Computed values

Crystal & Space group & System & Method & Remark & Result & experimental value \\
\hline
tetragonal lead hafnium zirconium oxide Pb3Hf2ZrO9 & P4/mmm, tetragonal & - & DFT-r2SCAN & - & formation energy -2.79 eV per atom & - \\
InB3P4 & P-43m & on the lattice of GaB3P4 & MACE-MPA-0 (machine-learned potential) & - & shear modulus (Hill average) 54.42 GPa; Young's modulus (Hill average) 148.0 GPa; elastic constant C11 221.8 GPa; elastic constant C12 153.3 GPa; elastic constant C44 74.22 GPa; Poisson's ratio (Hill average) 0.360 & - \\
hexagonal Hf3Si3N8 & P-6, hexagonal & - & DFT (LDA) & - & volume 13.1 Å³ per atom & - \\
orthorhombic intermetallic NiW & Pmm2, orthorhombic & - & DFT-r2SCAN & - & density of states within about 0.2 eV of the Fermi level 0.835 states/eV per atom & - \\
rhombohedral tantalum niobium titanium carbide TaNb2TiC3 & R3m, rhombohedral & - & MACE-MPA-0 (machine-learned potential) & without LO-TO splitting & highest zone-center phonon 637 cm⁻¹ & - \\
WMoO6 & P21 & +2.4% biaxial strain in the (001) plane, other dimensions held & PET-MAD-S 1.6 (machine-learned potential) & - & lowest optical phonon at the zone centre (negative if imaginary) -44.78 cm⁻¹ & - \\
orthorhombic sodium platinum oxide Na2PtO2 & Immm, orthorhombic & -2.4% biaxial strain in the (001) plane & HSE06@PBE & - & calculated smallest direct gap 3.314 eV & - \\
trigonal InBP2 & P-3m1, trigonal & on the lattice of ScBP2 & r2SCAN+SOC & - & density of states within about 0.2 eV of the Fermi level 0.332 states/eV per atom & - \\
ceria (CeO2) & Fm-3m & - & DFT-r2SCAN & - & calculated smallest direct gap 2.351 eV & smallest direct gap = 3.27 eV (cubic fluorite, powder, UV-vis absorption) \\
WC-type TaAs & - & - & DFT-PBE & - & density of states within about 0.2 eV of the Fermi level 0.150 states/eV per atom; mean Fermi velocity 3.830 10⁵ m/s & - \\
cubic intermetallic CsAu & Pm-3m, cubic & on the lattice of RbAu & DFT (LDA) & - & calculated smallest direct gap 0.659 eV & - \\
rhombohedral magnesium indium aluminum oxide MgInAlO4 & R3m, rhombohedral & at 4.5 GPa & DFT-PBE & - & change in volume -2.685 % & - \\
hexagonal ordered Si0.5Ge0.5 & P63/mmc, hexagonal & - & DFT-r2SCAN & - & volume 17.8 Å³ per atom & - \\
bismuth selenide Bi2Se3 & - & sheet, +3% biaxial strain in its plane & PET-MAD-S 1.6 (machine-learned potential) & - & lowest optical phonon at the zone centre (negative if imaginary) 32.85 cm⁻¹ & - \\
trigonal ordered GaTe0.5Se0.25S0.25 & P3m1, trigonal & - & PET-OMAD-S+D3(BJ) (machine-learned potential) & without LO-TO splitting & highest zone-center phonon 306 cm⁻¹ & - \\
Hf5ZrN6 & C2/m & -3% biaxial strain in the (001) plane, other dimensions held & DFT-PBEsol & - & density of states within about 0.4 eV of the Fermi level 0.278 states/eV per atom; energy relative to the unstrained cell 46.41 meV/atom; mean in-plane stress, positive in tension -22.92 GPa & - \\